GAM predicts that YAgSeTe [R-3m] has a hole effective mass (harmonic mean over directions) of 0.670 mₑ. GGA-PBEsol gives Cd2 Lu1 Pt1 [Cmcm, #63] a K$_{0}$ of 98 GPa. r²SCAN predicts that Cs2PF6 [Fm-3m] has a formation enthalpy of -2.66 eV atom⁻¹. PET-MAD-S 1.6 (machine-learned potential) gives Al [Ia-3] a volume per atom of 23.0 A^3/atom. In the lab, Al (Fm-3m) shows a volume of 16.41 Å³/atom (diffraction). HSE gives Ti2Nb2WRu3 [I4mm] (remark: doubtful: it includes the strain energy of another functional's geometry) an E$_{rel}$ (reference: P4mm ordering, 17% unlike pairs) of -23.54 meV/atom. EAM (force field) gives Ta3W [Immm] (+5.4% shear strain between [100] and [010]) an E$_{strain}$ of 15.99 meV/atom and a shear stress τ of 5.481 GPa. r²SCAN+D3(BJ) gives C1 O1 Te1 [R3m, #160] a single-crystal elastic constant C33 of 31.26 GPa, a single-crystal elastic constant C44 of 3.02 GPa and a Hill-averaged Poisson ratio of 0.235. SevenNet-l3i5 (machine-learned potential) predicts that Al2 Hf1 N4 V1 [R3m, #160] has a K$_{0}$ of 304 GPa. rVV10 gives C$_{14}$H$_{14}$N$_{4}$O$_{6}$ [P$\bar{1}$, #2] (at 3 GPa) a volume per atom of 7.9 A^3/atom. Experimentally, C14H14N4O6 (P-1) at ambient pressure has a volume of 9.08 Å³/atom (100 K, diffraction). GGA-PBEsol gives α-rhombohedral boron a volume per atom of 7.1 A^3/atom. As measured, B (R-3m) has a volume of 7.32 Å³/atom (diffraction). PET-MAD-S 1.6+D3(BJ) (machine-learned potential) gives Sn1 Te2 Zn1 [P3m1, #156] a single-crystal elastic constant C44 of 8.37 GPa and a Hill-averaged Poisson ratio of 0.268. PBEsol+DMFT predicts that Au1 Cu1 Ni2 Se8 [C2/m, #12] has a largest lasting magnetic moment of any d shell in the paramagnetic regime of 0.161 μ_B, a largest instantaneous d-shell magnetic moment of 1.094 μ_B and a ratio of the quasiparticle effective mass to the band mass of 1.170. GGA-PBEsol predicts that PbMoF6 [Fm-3m] has a formation enthalpy of -2.39 eV atom⁻¹. LDA gives Au3 In2 Pd1 Sn3 [P3m1, #156] a density of electronic states g(E) within roughly 0.2 eV on either side of the Fermi level of 0.355 states/eV per atom. SCAN gives ordered Zr$_{0.5}$Ti$_{2.5}$C$_{2}$ [P3m1, #156] (remark: doubtful: it includes the strain energy of another functional's geometry) a formation enthalpy of -0.82 eV atom⁻¹. HSE predicts that InTlF6 [R-3] has a computed minimum direct energy gap of 4.679 eV.